At the r2SCAN meta-GGA level, cubic SrNiSi(110) surface [P2$_{1}$3, #198] (8.8 Å film) shows a workfunction of 2.35 eV. According to r2SCAN meta-GGA, neutral interstitial selenium in trigonal Cd$_{4}$HgZnSe$_{6}$ [P3m1, #156] (48-atom cell) has a calculated width of the largest electronic gap close to E$_{F}$ of 0.333 eV and a calculated ε(lowest unoccupied) − ε(highest occupied) of 0.333 eV. According to DFT-LDA, Ta2WCN2 [P1] has a DOS within ~0.4 eV of E$_{F}$ of 0.161 states/eV per atom. According to r2SCAN meta-GGA, orthorhombic RbAgZnS$_{2}$ [Cmme, #67] has a calculated band-gap energy of 2.33 eV. In the lab, RbAgZnS2 (alloy, I4/mmm) shows a band gap of 2.05 eV (UV-vis diffuse reflectance). According to GGA-PBEsol, Sr2Pt2InSn3 [Cm] has a ΔE$_{f}$ of -0.76 eV atom⁻¹. According to r2SCAN meta-GGA, the (001) surface of V7W2Mo2 [C2/m] (5.7 Å film) has a DOS within ~0.2 eV of E$_{F}$ of 0.993 states/eV per atom. According to DFT-LDA, the (11-20) surface of InAl3BAs5 [R3m] (7.9 Å film) has an ionisation energy of 5.33 eV. At the rev-vdW-DF2 level, a neutral missing titanium atom (6-fold site) in trigonal Ti$_{6}$AuAs$_{2}$ [P31m, #157] (27-atom cell) shows a DOS within ~0.4 eV of E$_{F}$ of 0.949 states/eV per atom. At the optB88-vdW level, tetragonal Zr$_{2}$AuAg(100) surface [I4/mmm, #139] (10.6 Å film) (remark: doubtful: it includes the strain energy of another functional's geometry) shows a surface formation energy of 1.60 J/m^2. At the HSE06 hybrid DFT level, tetragonal Be$_{2}$CuGaSe$_{4}$ [I$\bar{4}$2m, #121] shows a volume per atom of 19.5 Å³ per atom. According to GGA-PBEsol, a cadmium dopant on a magnesium site in tetragonal Mg$_{2}$TiSn [P4/mmm, #123] (1 in 16) has a DOS within ~0.4 eV of E$_{F}$ of 0.648 states/eV per atom. At the HSE06 hybrid DFT level, Sr₂Y₂Cu₂SeSTe₄ [Amm2, No. 38] shows a median of the optical transition energies of 5.150 eV. According to HSE06+D3, antimonselite (Sb$_{2}$Se$_{3}$) has an a of 12.05 Å, a lattice parameter b of 3.962 Å, a lattice parameter c of 11.56 Å, a mass per unit volume of 5.782 g cm⁻³, a mean distance to the closest neighbouring atom of 2.623 Å and a mean nearest-neighbour (NN) distance of antimony for a coordination number of 3 of 2.687 Å. Experiment gives it a = 11.77, b = 3.962, c = 11.62 Å (diffraction, on the paper's own axes) and a density of 5.84 g/cm³ (orthorhombic). At the HSEsol level, trigonal MgSc$_{2}$SnO$_{6}$ [P$\bar{3}$m1, #164] shows an average electron effective mass of 0.55 m_e. According to DFT-LDA, trigonal In$_{5}$AlN$_{4}$P$_{2}$ [P3m1, #156] has a DOS within ~0.4 eV of E$_{F}$ of 0.100 states/eV per atom. At the r2SCAN meta-GGA level, a (001)-cut slab of Tl$_{2}$ZrBr$_{6}$ (about 12 Å thick (on the ordered crystal's own axes)) shows a calculated band-gap energy of 2.88 eV.